First-principles data

HSE06 hybrid DFT predicts that tetragonal AlGe2Sb (I-42d, #122) (biaxial ε_∥ = +1.6%, (001) plane) has a calculated band gap of 0.61 eV.
HSE06 hybrid DFT predicts that tetragonal Ba2Pb2RhRu (P-4m2, #115) has a calculated band gap of 0.00 eV.
HSE06 hybrid DFT predicts that GeZr2TiO8 (Cmm2) (on the lattice of HfZr2TiO8) has a calculated band gap of 3.68 eV.
HSE06 hybrid DFT predicts that rhombohedral NiO2Pd (R-3m, #166) (biaxial ε_∥ = +1%, (0001) plane) has a calculated band gap of 0.00 eV.
r2SCAN+rVV10 gives orthorhombic HfMg2Pt4ScSr2 (C222, #21) a calculated band gap of 0.00 eV.
HSE06 hybrid DFT predicts that Mg2Hg5S7 (R3m) has a calculated band gap of 1.00 eV.
HSE06 hybrid DFT gives monoclinic C2FeN2S2 (C2/m, #12) (-1.5% strain applied along the [100] axis) (remark: not the ground state) a calculated band gap of 2.59 eV. In the lab, unstrained C2FeN2S2 (C2/m) shows a band gap of 3.2 eV (powder, diffuse reflectance).
optB86b-vdW+SOC gives orthorhombic MnPd5 (Cmmm, #65) a calculated band gap of 0.00 eV.
DFT (PBEsol) gives tetragonal ordered In0.2Al0.8P0.6As0.4 (I-4m2, #119) a calculated band gap of 1.13 eV.
HSE06+D3 gives tetragonal XeCl2 (xenon(II) chloride) (I4/mmm, #139) (remark: doubtful: two programs disagree under rVV10) a calculated band gap of 4.70 eV.
DFT (PBEsol) gives trigonal AgI6K2La (P-3m1, #164) a calculated band gap of 2.27 eV.
TASK predicts that orthorhombic BaSSeSn (Pmm2, #25) (cell parameters taken from SrSnSSe) has a calculated band gap of 0.68 eV.
GW (G0W0 from HSE06) gives rhombohedral ordered Ga0.5Al0.5P0.75Sb0.25 (R3m, #160) ([0001], [1-100] shear strain component = +2.25%) a calculated band gap of 1.24 eV.
r2SCAN+SOC predicts that monoclinic PtRu2Ta (C2/m, #12) has a calculated band gap of 0.00 eV.
HSE06 hybrid DFT predicts that monoclinic AuCaGaIn (C2/m, #12) (P = 3 GPa) has a calculated band gap of 0.00 eV.
r2SCAN meta-GGA gives InGa3N4 (Pm) a calculated band gap of 1.36 eV. In experiments on In0.25Ga0.75N (alloy, wurtzite, P63mc), the band gap is 2.71 eV (film, spectroscopic ellipsometry).
HSE06 hybrid DFT predicts that hexagonal CuNi2Ru (P-6m2, #187) ((11-20) plane strained biaxially by +1%, remaining dimensions unchanged) has a calculated band gap of 0.00 eV.
DFT-LDA predicts that orthorhombic GaSi (Amm2, #38) has a calculated band gap of 0.00 eV.
WC predicts that cubic Ag5Sr (F-43m, #216) (P = 1 GPa) has a calculated band gap of 0.00 eV.
HSE06 hybrid DFT predicts that rhombohedral Be3Cd2S7Zn2 (R3m, #160) (cell parameters taken from Be3Cd2Zn2Se7) has a calculated band gap of 2.60 eV.
AM05 gives tetragonal BaBiIO2 (I4mm, #107) ([100], [001] shear strain component = +6.75%) a calculated band gap of 1.99 eV.
M06-SX predicts that rhombohedral ordered Hg0.4Zn0.6Se0.4Te0.6 (R3m, #160) (cell parameters taken from Cd2Zn3Se2Te3) has a calculated band gap of 0.39 eV.
ωB97X predicts that monoclinic ordered Ba0.5Sr1.5MgAsP (Cm, #8) has a calculated band gap of 5.98 eV.
r2SCAN+SOC predicts that orthorhombic MgPt5 (Cmmm, #65) (-0.75% strain applied along the [100] axis) has a calculated band gap of 0.00 eV.